Calculated properties

[QSGW] B4As3P (P-43m): theoretical VBM–CBM gap = 1.9 eV
[HSE06] Ag7Zn2Ga2 intermetallic (Imm2), (010) face, 17.6 Å thick film: theoretical VBM–CBM gap = 0.0 eV
[HSE06] Co6HfZr2Si6 (cobalt hafnium zirconium silicide) (Fmmm): theoretical VBM–CBM gap = 0.0 eV
[rev-vdW-DF2] HfTe3 (P21/m): theoretical VBM–CBM gap = 0.0 eV
[HSE06] MgAgCl3 (magnesium silver chloride) (P2_1/m), (001) face, 17.7 Å thick film: theoretical VBM–CBM gap = 4.0 eV
[PBEsol+DMFT] MnAl2Ge (manganese aluminum germanide), (001)-oriented slab, ca. 8 Å thick, in the ordered crystal's own setting, outermost Al sites occupied by Tl: theoretical VBM–CBM gap = 0.0 eV
[evGW0@r2SCAN] ScAlAs2S8 (P-4): theoretical VBM–CBM gap = 3.4 eV
[r2SCAN+SOC] SrPd2Au4 intermetallic (I4/mmm), (100) face, 7.0 Å thick film: theoretical VBM–CBM gap = 0.0 eV
[HSE06] K2Pd3Te4 (potassium palladium telluride) (Fmmm): theoretical VBM–CBM gap = 0.8 eV
[HSE06] CoSrSeO6(11-20) surface (P312), 9.7 Å thick film: theoretical VBM–CBM gap = 2.6 eV
[HSEsol] ScCoNiGe2 (scandium cobalt nickel germanide) (I-4m2): theoretical VBM–CBM gap = 0.0 eV
[r2SCAN] Mn2Rh3Si (manganese rhodium silicide) (Cmmm), (010) face, 6.3 Å thick film: theoretical VBM–CBM gap = 0.0 eV
[HSE12] Rh5Ni intermetallic (P4/mmm): theoretical VBM–CBM gap = 0.0 eV
[HSEsol] Pd2CuSn4 (R-3m), (0001) surface, 9.0 Å film: theoretical VBM–CBM gap = 0.0 eV
[BEEF-vdW] PbSbO2I(100) surface (Cmcm), 5.7 Å thick film: theoretical VBM–CBM gap = 1.6 eV [measured: bulk PbSbO2I (alloy, I4/mmm): band gap 2.48 eV (UV/Vis diffuse reflectance)]
[HSE06] SrMgZn2F8 (strontium magnesium zinc fluoride) (Cmmm), (010) face, 7.0 Å thick film: theoretical VBM–CBM gap = 6.9 eV
[B3PW91] NaLi3H4Se4 (P2): theoretical VBM–CBM gap = 4.2 eV
[HISS] RhNiP (rhodium nickel phosphide) (P4/nmm), (100) face, 6.9 Å thick film: theoretical VBM–CBM gap = 0.0 eV
[PBEsol] HgIn2PbCl4 (mercury indium lead chloride) (C2/m), (010) face, 8.7 Å thick film: theoretical VBM–CBM gap = 1.8 eV
[HSE06] Ca2PdPtO6 (calcium palladium platinum oxide) (P312): theoretical VBM–CBM gap = 3.1 eV
[PBEsol] Ni2Ge3O8 (C2/m), (110) surface, 4.9 Å film: theoretical VBM–CBM gap = 0.3 eV
[HSE12] CrGe2 (chromium germanide) (Pnma), (001) face, 8.2 Å thick film: theoretical VBM–CBM gap = 0.0 eV
[r2SCAN+SOC] Nb3MoAl2C2 (niobium molybdenum aluminum carbide) (P3m1), (11-20) face, 4.6 Å thick film: theoretical VBM–CBM gap = 0.0 eV
[PBEsol] RhPt (R-3m), (10-11) surface, 9.4 Å film: theoretical VBM–CBM gap = 0.0 eV